Calculated properties

r2SCAN+rVV10 run on NaHgAs7O18 in R3m, #160 finished: density = 5.64 g/cm³, energy above competing phases = -2 meV/atom, cohesive energy = 4.09 eV/atom
band alignment (HSE06, as a correction to r2SCAN) run on GdYGaAlO6(1 -1 2) in P-1, #2, against: GaN finished: barrier for electrons from GaN by HSE06 = 2.10 eV, barrier for holes from GaN by HSE06 = 1.56 eV, limiting barrier from GaN by HSE06 at the most stable face = 1.56 eV
a search for surface states (r2SCAN) run on CaSiAs2 in I-42d, #122 finished: calculated reach of empty surface states into the gap = 0.43 eV, calculated reach of filled surface states into the gap = 0.00 eV, calculated part of the gap that surface states fill = 0.43 eV
r²SCAN run on Ru2O5 in P42/mnm finished: calculated band gap = 0.4 eV
r²SCAN run on LaAl4C3N in C2/m, #12 finished: density = 4.39 g/cm³, energy above competing phases = 1 meV/atom, cohesive energy = 5.71 eV/atom
r²SCAN run on RePt intermetallic in R-3m, #166 finished: bulk modulus = 346 GPa
r²SCAN run on barium fluoride in P4/nmm, #129 finished: volume = 18 Å³/atom [measured: BaF2 (Fm-3m): volume 19.86 Å³/atom (diffraction)]
r²SCAN run on In15IrV15AsO64 in P1 finished: formation energy = -2.2 eV/atom